Computed values

r2SCAN gives CuBS₂ in I-42d, No. 122 an energy of formation of -0.45 eV/atom.
derived from G0W0@HSE06 predicts that the gallium aluminum oxide Ga₂Al₄O₉ in C2/m, No. 12 (start: HSE06) has a widening of HSE06's gap by G0W0 of 1.70 eV.
r2SCAN predicts that the titanium niobium carbide Ti₅NbC₃ in C2/m, No. 12 (remark: the magnetic order is undecided) has a largest atomic moment of 0.06 μB, a magnetisation of 0.04 T and a size of the spin polarisation at Fermi level of 18 %.
r2SCAN+rVV10 gives the barium bismuth fluoride BaBiF₅ in P2₁/c, No. 14 a shear modulus of 24 GPa and a Young's modulus of 61 GPa.
r2SCAN gives zinc-blende CdS in F-43m, No. 216 (treated as non-magnetic) a density of 4.73 g/cm³ and a cohesive energy of 2.82 eV/atom. Experiment gives CdS (P63mc) a cohesive energy of 2.84 eV per atom (heats of formation). Experiment gives CdS (cubic, F-43m) a density of 4.82 g/cm³.
r2SCAN+U gives tetragonal spinel ZnMn₂O₄ a bulk modulus of 157 GPa. In the lab, ZnMn2O4 (I41/amd) shows a bulk modulus of 197 GPa (powder, high-pressure X-ray diffraction).
HSE06 gives ZnIn2SnO6 in R3 a computed band gap of 2.95 eV.
r2SCAN with spin-orbit coupling gives ScAsTe in Pnma, No. 62 a band gap by r2SCAN with spin-orbit coupling of 0.26 eV.
r2SCAN predicts that the aluminum oxide Al₂O₃ in Cmc2₁, No. 36 has a volume of 13.1 Å³/atom. As measured, Al2O3 (R-3c) has a volume of 8.48 Å³/atom (diffraction).
AFQMC on the volume (with the RPA's size correction) gives BaSiSe₃ in C2/m, No. 12 a bulk modulus by AFQMC of 29.3 GPa, a volume by AFQMC of 28.13 Å³ per atom and a correction by AFQMC to the volume of -0.6 %.
r2SCAN predicts that ZrMnPt6 in P4/mmm has a volume of 15.6 Å³/atom.
r2SCAN linear response gives Nb2MnB2 in P4/mbm (transition: Néel) a Curie-Weiss temperature by linear response of 550 K.
r2SCAN+rVV10 predicts that a Ba₂Ca₂Sb₂O(001) slab in I4/mmm, No. 139 has a surface energy of 0.39 J/m2.
r2SCAN+rVV10, quasi-harmonic to first order gives Cs₂Na₂B₁₀O₁₇ in C2/c, No. 15 a mean linear thermal expansion at 300 K by r2SCAN of 11.8 10⁻⁶/K, a mean Grüneisen parameter at 300 K by r2SCAN of 0.63, a thermal pressure coefficient at 300 K by r2SCAN of 1.20 MPa/K, a thermal expansion along a at 300 K by r2SCAN of 10.1 10⁻⁶/K, a thermal expansion along b at 300 K by r2SCAN of 3.0 10⁻⁶/K and a thermal expansion along c at 300 K by r2SCAN of 12.1 10⁻⁶/K.
r2SCAN predicts that the lanthanum technetium nitride La₂TcN₃ in Immm, No. 71 (treated as non-magnetic) has a density of 7.47 g/cm³, a cohesive energy of 5.91 eV/atom and a states at Fermi level of 0.674 per eV per atom.
HSE06 predicts that the rubidium lithium cadmium oxide RbLiCdO₂ in C2/m, No. 12 has a computed band gap of 2.64 eV.